Q: What does DFT-PBE give for RuAl$_2$ (space group Fddd, #70) (remark: doubtful: the gap is so narrow that the bands may be crossed or inverted)?
A: The computed band gap is 0.08 eV.
In experiments on it, the band gap is 0.3 eV (polycrystal, 95% dense, Arrhenius fit of resistivity above 500 K).

Q: What does DFT-PBEsol give for W3Mo5N8 (space group P-6m2) (at 20 GPa)?
A: The computed band gap is 0.00 eV.

Task: estimate the DFT-PBE result for HfWS8 (space group P422).
Answer: computed band gap 0.00 eV

Q: What does DFT-PBE give for Hf$_4$Zr$_3$Mn (space group Pmm2, #25) (+1.12% shear strain between [001] and [010])?
A: The computed band gap is 0.00 eV.

Task: estimate the rev-vdW-DF2 result for WMo$_3$Te$_8$ (space group Pmm2, #25) (+3% shear strain between [010] and [001]).
Answer: computed band gap 0.73 eV

Task: estimate the DFT-HSE06 result for Gd$_3$La$_3$Ga$_2$O$_{10}$ (space group Fmm2, #42).
Answer: computed band gap 1.41 eV

Task: estimate the PBEsol0 result for Cu$_2$AlGaSe$_4$ (space group P$\bar{3}$m1, #164).
Answer: computed band gap 1.73 eV
When CuAl0.5Ga0.5Se2 (alloy) is measured, the band gap is 2.21 eV (single crystal, 10 K, from A exciton series, wavelength-modulated reflectivity).

Task: estimate the HSE06@PBE result for orthorhombic perovskite NaTaO$_3$ (space group Pnma, #62) (+1% uniaxial strain along [001]).
Answer: computed band gap 4.36 eV
Measurements on unstrained NaTaO3 (perovskite, Pnma) find a band gap of 4.0 eV (approximate).